With PBE, we obtain for Fe6GaSn in P-6m2, no. 187 (under an applied pressure of 2.5 GPa) a net spin moment of 1.64 Bohr magnetons per atom.
Calculations on MnZn3 in Pm-3m, no. 221 with LDA (VWN) (remark: not the ground state) yield a net spin moment of 0.53 Bohr magnetons per atom.
Calculations on TiHf2NbO8 in Cmm2, no. 35 with rSCAN yield a net spin moment of 0.08 Bohr magnetons per atom.
Calculations on tetrataenite (FeNi) (under biaxial strain of +2% in the (001) plane, other dimensions fixed) with PBEsol yield a net spin moment of 1.64 Bohr magnetons per atom. Measurements on unstrained Fe0.5Ni0.5 (alloy, Fm-3m) find a saturation moment per atom of 1.65 μB (magnetisation).
Calculations on VW2NbS8 in Pmm2, no. 25 (+0.75% isotropic strain within the (010) plane) with PBE+D3(BJ) yield a net spin moment of 0.02 Bohr magnetons per atom.
Calculations on Na4Mn3FeO8 in P2/m, no. 10 with r2SCAN yield a net spin moment of 0.06 Bohr magnetons per atom.
Calculations on MnGe4Se2Te3 in I4mm, no. 107 with LDA yield a net spin moment of 0.49 Bohr magnetons per atom.
With LDA, we obtain for RhCo in R-3m (at 4.5 GPa) a net spin moment of 0.64 Bohr magnetons per atom.
With LDA, we obtain for PtNi3 in Pmmm, no. 47 (uniaxial strain ε = +0.8% along [010]) a net spin moment of 0.54 Bohr magnetons per atom. Measurements on unstrained Ni0.75Pt0.25 (alloy) find a saturation moment per atom of 0.44 μB.
With optB88-vdW, we obtain for LiScFe2O4 in P4/mmm, no. 123 a net spin moment of 0.70 Bohr magnetons per atom.
Calculations on SmHfSi in I4/mmm, no. 139 with PBE yield a net spin moment of 2.09 Bohr magnetons per atom.
With r2SCAN, we obtain for CoPd in Pm-3m, no. 221 a net spin moment of 1.20 Bohr magnetons per atom. Measurements on CoPd (Fm-3m) find a saturation moment per atom of 1.16 μB (extrapolated to 0 K and infinite field, magnetic induction).